Calculated properties

DFT-PBEsol run on rhombohedral Ca2NBr (space group R-3m) finished: volume = 19.8 Å³/atom
rev-vdW-DF2 run on BiRuO3 (space group P4mm) finished: volume = 12.8 Å³/atom
PET-MAD-S 1.6+D3(BJ) (machine-learned potential) run on monoclinic ordered Sc0.5In0.5N (space group Cm), -2.25% [010] uniaxial strain finished: volume = 11.6 Å³/atom
rigid-ion Morse (force field) run on orthorhombic ZrSi2O6 (space group C222), external pressure of 6 GPa finished: volume = 16.7 Å³/atom
SevenNet-l3i5 (machine-learned potential) run on bcc In, -1% [111] uniaxial strain finished: volume = 27.8 Å³/atom [lab value: unstrained In (I4/mmm): volume 26.14 Å³/atom (diffraction)]
PBE+D3(BJ) run on hexagonal HfMoS4 (space group P-6m2) finished: volume = 19.2 Å³/atom
PET-MAD-S 1.6 (machine-learned potential) run on wurtzite ZnS (space group P6_3mc) finished: volume = 19.6 Å³/atom [lab value: volume 19.81 Å³/atom (diffraction)]
PBE+D3(BJ) run on trigonal TaMoS3Se (space group P3m1) finished: volume = 18.6 Å³/atom
DFT-r2SCAN run on IrCu3 (space group Cmmm), at 4 GPa finished: volume = 12.4 Å³/atom
DFT-PBEsol run on Ta2NbN3 (space group P3), -2.4% uniaxial strain along [11-20] finished: volume = 11.1 Å³/atom
PBE+D3(BJ) run on hexagonal AlBNP (space group P-6m2) finished: volume = 14.1 Å³/atom
rigid-ion Morse (force field) run on magnesiochromite (MgCr2O4), -0.8% [111] uniaxial strain (remark: not the ground state) finished: volume = 10.5 Å³/atom [lab value: unstrained MgCr2O4 (Fd-3m): volume 10.33 Å³/atom (diffraction)]
DFT-PBE run on hexagonal Zr6AlSiC4 (space group P-6m2) finished: volume = 15.6 Å³/atom
r2SCAN+rVV10 run on rutile VO2 finished: volume = 9.7 Å³/atom [lab value: volume 9.77 Å³/atom (diffraction)]
DFT-PBEsol run on rhombohedral PbSi6C7 (space group R3m), biaxially strained by -1% in the (0001) plane finished: volume = 11.1 Å³/atom
DFT-PBE run on CsCl-type AgZn finished: volume = 16.1 Å³/atom [lab value: volume 15.72 Å³/atom (diffraction)]